Simulation summary

ScAsTe (010) in Pnma, 7.8 Å thick layer / DFT-r2SCAN / calculated smallest direct gap: 0.492 eV
SnPb3Se3Te (110) in P4mm, 6.3 Å thick layer / HISS / calculated smallest direct gap: 1.272 eV
PtCa2O4 (100) in Pbam, 8.6 Å thick layer / SCAN+rVV10 / calculated smallest direct gap: 0.623 eV
Bi2Te3 in R3m, 2D sheet, 1 monolayer / HISS / calculated smallest direct gap: 1.891 eV [experimental value: bulk Bi2Te3 (R-3m): smallest direct gap 0.18 eV]
K2MgGeS4 in C2 / DFT-r2SCAN / calculated smallest direct gap: 3.456 eV
Al4GaP4As (010) in Cm, 7.8 Å thick layer / DFT-HSE06 / calculated smallest direct gap: 2.252 eV
Ga5As2Sb3 (100) in I-4m2, 6.3 Å thick layer / DFT-HSE06 / calculated smallest direct gap: 0.773 eV
HfSn3S5Se3 in Pm / HSE06+D3 / calculated smallest direct gap: 1.613 eV
Al2GaScO6 in P-3m1 / vdW-DF2 / calculated smallest direct gap: 3.551 eV
Ga4InAs2Sb3 (100) in I-4m2, 4.3 Å thick layer / DFT-HSE06 / calculated smallest direct gap: 1.136 eV
ScYN2 (001) in I4_1/amd, 9.3 Å thick layer / DFT-HSE06 / calculated smallest direct gap: 1.146 eV
GaRbP (010) in C2/m, 9.9 Å thick layer / N12-SX / calculated smallest direct gap: 1.209 eV
α-PbO2-type SnO2 (110), 3.7 Å thick layer / DFT-PBEsol / calculated smallest direct gap: 1.714 eV [experimental value: SnO2 (Pbcn): band gap 3.74 eV (film, optical transmission)]
In2HgCu2S5 (010) in Cm, 3.9 Å thick layer / HISS / calculated smallest direct gap: 2.265 eV
TlCs2Cl5 (100) in I4mm, 15.4 Å thick layer / DFT-PBEsol / calculated smallest direct gap: 2.319 eV
In2S3 in Cm, 2D sheet, number of layers: 2 / r2SCAN+D3(BJ) / calculated smallest direct gap: 1.916 eV [experimental value: bulk In2S3 (β, I41/amd): smallest direct gap 2.03 eV (300 K, optical)]